Task: estimate the HSE06@PBE result for Mg2Pt3O8 [R-3m].
Answer: computed lowest direct bandgap 3.547 eV

Q: What does r2SCAN give for an atomically thin sheet of monoclinic In6Te3Se2S [Cm] (1 ML)?
A: The computed lowest direct bandgap is 1.470 eV.

Q: What does HSE06@PBE give for monoclinic ordered WSe1.5S0.5 [Cm]?
A: The computed lowest direct bandgap is 1.925 eV.

Task: estimate the HSE06@PBE result for an atomically thin sheet of monoclinic ordered MoS0.5Se1.5 [Cm] (thickness of 3 layers).
Answer: computed lowest direct bandgap 1.571 eV

Q: What does PBE+D3(BJ) give for a (11-20)-oriented trigonal Al2NP surface [P3m1] (7.0 Å thick film)?
A: The computed lowest direct bandgap is 1.538 eV.

Task: estimate the PBE+D3(BJ) result for triclinic Re3S4Cl [P-1].
Answer: computed lowest direct bandgap 1.216 eV

Q: What does r2SCAN give for a (100)-oriented α-potassium acid fluoride surface (8.4 Å thick film)?
A: The computed lowest direct bandgap is 7.742 eV.

Task: estimate the r2SCAN result for orthorhombic KNaSe [Pnma].
Answer: computed lowest direct bandgap 2.630 eV

In experiments on bulk HfO2 (monoclinic, P21/c), the smallest direct gap is 5.61 eV (powder, 300 K, diffuse reflectance).
Q: What does HSE06@PBE give for a (001)-oriented rutile hafnium(IV) oxide surface [P42/mnm] (8.0 Å thick film)?
A: The computed lowest direct bandgap is 4.830 eV.

Experiment gives SnO2 (P42/mnm) a band gap of 3.5 eV (n-type electrode).
Q: What does PW91 give for a (001)-oriented rutile tin(IV) oxide surface [P42/mnm] (9.6 Å thick film)?
A: The computed lowest direct bandgap is 0.667 eV.

Task: estimate the LDA result for a (110)-oriented tetragonal YScInN3 surface [I4mm] (7.0 Å thick film).
Answer: computed lowest direct bandgap 0.877 eV

Q: What does HSE06@PBE give for Cs2TeI6 [Fm-3m]?
A: The computed lowest direct bandgap is 2.151 eV.